{"formula": "Nb5Al", "sg": "Cmmm", "xc": "HSE06", "bulk modulus [GPa]": 173}
{"formula": "rhombohedral AuLiH2", "sg": "R-3m, No. 166", "case": "-1% uniaxial deformation along [11-20]", "xc": "PBEsol+D3", "lowest optical phonon at the zone centre (negative if imaginary) [cm⁻¹]": 268.3}
{"formula": "K2Ba2AsP", "sg": "P-4m2", "xc": "r2SCAN+D3(BJ)", "mean electronic relative permittivity": 5.515, "long-wavelength refractive index (mean over directions)": 2.348}
{"formula": "tetragonal NiCaC", "sg": "P42/mmc, No. 131", "xc": "SOGGA", "energy of formation [eV per atom]": 0.1}
{"formula": "trigonal TaSnTiSe6", "sg": "P3m1, No. 156", "case": "(10-10)-plane biaxial strain: +2%", "xc": "rVV10", "volume [Å³ per atom]": 25}
{"formula": "tetragonal Cd2NF", "sg": "I41/amd, No. 141", "xc": "HSE06", "density of states within about 0.2 eV of the Fermi level [states/eV per atom]": 0.046}
{"formula": "trigonal Al3GaN4", "sg": "P3m1, No. 156", "case": "-0.75% uniaxial deformation along [0001]", "xc": "LDA", "calculated smallest direct gap [eV]": 3.490, "observed": "Al3GaN4 (alloy, P63mc): band gap = 5.2 eV (film, doped, 295 K, photoluminescence)"}
{"formula": "TiO2(B)", "sg": "C2/m, No. 12", "case": "+0.5% uniaxial deformation along [010]", "xc": "r2SCAN", "static permittivity": 31, "observed": "unstrained TiO2 (phase not stated): static permittivity = 100 (same at 1 MHz)"}
{"formula": "tetragonal Hg3La2Ba", "sg": "P4/mmm, No. 123", "case": "same cell size and shape as CaLa2Hg3", "xc": "PET-OMAD-S (machine-learned potential)", "lowest optical phonon at the zone centre (negative if imaginary) [cm⁻¹]": 45.42}
{"formula": "orthorhombic AlTa2", "sg": "Fmmm, No. 69", "case": "same cell size and shape as Mo2Al", "xc": "N12", "density of states within about 0.2 eV of the Fermi level [states/eV per atom]": 0.788, "mean Fermi velocity [10⁵ m/s]": 4.504, "Drude plasma energy (mean over directions) [eV]": 6.033, "resistivity times mean free path, ρλ (mean over directions) [10⁻¹⁶ Ω m²]": 7.605}
{"formula": "pyrophanite (MnTiO3)", "sg": "R-3", "xc": "vdW-DF-cx", "remark": "doubtful: it includes the strain energy of another functional's geometry", "energy of formation [eV per atom]": -2.6, "observed": "formation enthalpy = -1358.5 kJ/mol (298 K)"}
{"formula": "tetragonal PdBaN", "sg": "P42/mmc, No. 131", "xc": "MACE-MPA-0 (machine-learned potential)", "energy of formation [eV per atom]": -0.4}